Calculated properties

* LiAlBr₄ (lithium aluminum bromide) in Cmmm, no. 65: r²SCAN (remark: doubtful: it includes the strain energy of another functional's geometry) ΔEf -1.47 eV atom⁻¹
* AlGe₂TaO₆ in Fm-3m, no. 225: MACE-MPA-0 (machine-learned potential) ΔEf -2.08 eV atom⁻¹
* Sn₂Zr₄CN in P-3m1, no. 164: WC ΔEf -1.15 eV atom⁻¹
* ZnTe (zinc telluride) in P6₃mc, no. 186: GGA-PBE ΔEf -0.59 eV atom⁻¹; vs measured: ZnTe (F-43m): formation enthalpy -119.2 kJ/mol (experimental value from handbooks)
* InBa₂SbO₆ in P4/mmm, no. 123: GGA-PBEsol ΔEf -2.22 eV atom⁻¹
* VNbSe₄ in Cmmm, no. 65: DFT-LDA (remark: not the ground state; doubtful: it includes the strain energy of another functional's geometry) ΔEf -0.60 eV atom⁻¹
* TiZrCa₂O₆ in P4/mmm, no. 123: GGA-PBEsol ΔEf -3.19 eV atom⁻¹
* FeI2, sheet: PET-OMat-S (machine-learned potential) ΔEf -0.22 eV atom⁻¹
* Cd4Se3Te in P3m1: GGA-PBEsol ΔEf -0.50 eV atom⁻¹
* Sn₂CuAg in P3m1, no. 156: MACE-MPA-0 (machine-learned potential) ΔEf 0.16 eV atom⁻¹
* Nb₂LiNaO₆ in R3, no. 146: DFT-LDA ΔEf -3.00 eV atom⁻¹
* Y2GeSiO7 in C2/m, C2/m order with 0% unlike pairs: GGA-PBE (remark: doubtful: it includes the strain energy of another functional's geometry) ΔEf -2.85 eV atom⁻¹
* AlInN₂ in Pmmn, no. 59: MACE-MPA-0 (machine-learned potential) ΔEf -0.38 eV atom⁻¹
* Co₄AlTa in F-43m, no. 216: GGA-PBEsol ΔEf -0.29 eV atom⁻¹
* PbSnPAs in R3m: PET-MAD-S 1.6+D3(BJ) (machine-learned potential) ΔEf -0.02 eV atom⁻¹
* TaSiC₂ in P3m1, no. 156: SCAN (remark: doubtful: it includes the strain energy of another functional's geometry) ΔEf 0.39 eV atom⁻¹
* Na₂ZnSiO₄ (sodium zinc orthosilicate) in C222₁, no. 20: MACE-MPA-0+D3(BJ) (machine-learned potential) ΔEf -2.33 eV atom⁻¹
* akimotoite (magnesium metasilicate): GGA-PBEsol ΔEf -2.87 eV atom⁻¹; vs measured: formation enthalpy -1486.6 kJ/mol, or -3.0815 eV/atom (ilmenite, 298.15 K)
* H₃AlS₃ in P2₁2₁2₁, no. 19: LAK (remark: doubtful: it includes the strain energy of another functional's geometry) ΔEf -0.54 eV atom⁻¹
* TiW2NbSi4 in Pmm2: MS2 (remark: doubtful: it includes the strain energy of another functional's geometry) ΔEf -0.13 eV atom⁻¹
* Mn₃YBa₂O₈ in P4/mmm, no. 123: PBE+U ΔEf -2.71 eV atom⁻¹
* CoNi2Cu4 in Imm2: GGA-PBE ΔEf 0.08 eV atom⁻¹
* Zn₄CuAs₃ in P-6m2, no. 187: vdW-DF-cx (remark: doubtful: it includes the strain energy of another functional's geometry) ΔEf 0.12 eV atom⁻¹
* GeHf₃O₈ in P-4m2, no. 115: LAK (remark: doubtful: it includes the strain energy of another functional's geometry) ΔEf -3.16 eV atom⁻¹
* Mo₂NbTa in P2/m, no. 10: GGA-PBEsol ΔEf -0.10 eV atom⁻¹
* PdPtFeMn in P4mm, no. 99: GGA-PBE (remark: not the ground state) ΔEf -0.12 eV atom⁻¹
* rock-salt titanium mononitride: BLYP ΔEf -1.68 eV atom⁻¹; vs measured: formation enthalpy -338.1 kJ/mol (298 K)
* Ga₅Sb₄Bi in R3m, no. 160: PET-OMat-S+D3(BJ) (machine-learned potential) ΔEf -0.04 eV atom⁻¹
* Sn₂GeSi₃As₈ in Pm, no. 6: GGA-PBEsol ΔEf 0.13 eV atom⁻¹
* PbSi₃C in C2/m, no. 12: GGA-PBEsol (remark: doubtful: it includes the strain energy of another functional's geometry) ΔEf 0.34 eV atom⁻¹
* Ge₃SiO₈ in Cc, no. 9: SevenNet-l3i5 (machine-learned potential) ΔEf -1.84 eV atom⁻¹
* AlCu in P63/mmc: GGA-PBEsol ΔEf -0.01 eV atom⁻¹; vs measured: AlCu (C2/m): formation enthalpy -9.8 kcal/mol (298 K)